First-principles data

With PBEsol, we obtain for SrCd3O4 [Pm-3m] a volume of 13.8 Å³/atom.
With HSE06, we obtain for Ag2CuPt [P4mm] (remark: doubtful: it includes the strain energy of another functional's geometry) an E_form of -0.06 eV/atom.
Calculations on Al4As4CdTe [R3m] with PET-OMat-S (machine-learned potential) yield an E_form of -0.42 eV/atom.
As measured, SiO2 (P3221) has a volume of 13.03 Å³/atom (diffraction). With MACE-MPA-0 (machine-learned potential), we obtain for beta-cristobalite silica [I-42d] a volume of 15.8 Å³/atom.
Calculations on ordered Cd0.8Hg0.2Se0.2Te0.8 [I-4] with r2SCAN0+SOC yield a volume of 33.3 Å³/atom.
With HSE06, we obtain for CoMo [P4/mmm] (with the lattice vectors of MoIr) a lowest q = 0 optical phonon frequency ν_opt (minus sign if imaginary) of 209.4 1/cm.
Calculations on Hf3S5Se [R3] with rVV10 (remark: without LO-TO splitting) yield a maximum zone-center phonon frequency (no LO-TO splitting) of 312 1/cm.
With HSE06+D3(BJ), we obtain for PtTe4Ti [P-3m1] (remark: without LO-TO splitting) a maximum zone-center phonon frequency (no LO-TO splitting) of 293 1/cm.
Experiment gives unstrained GeMn3 (D0_22, I4/mmm) a saturation moment per atom of 0.23 μB (298 K, composition Mn3.4Ge). With PBEsol, we obtain for Cu3Au-type GeMn3 (biaxially strained by -1% in the (001) plane) a magnetization M of 1.25 μB/atom.
With r²SCAN, we obtain for AgCdCsSe2 [Cmme] an E_form of -0.85 eV/atom.
With AM05, we obtain for ordered FeSn0.5Ge0.5 [Immm] a density of states within about 0.4 eV of the Fermi energy of 0.797 states/eV per atom.
With HSE06, we obtain for gadolinium pyrosilicate [C2/m] (pressurized to 5 GPa) a largest local magnetic moment (spin contribution) of 6.924 Bohr magnetons.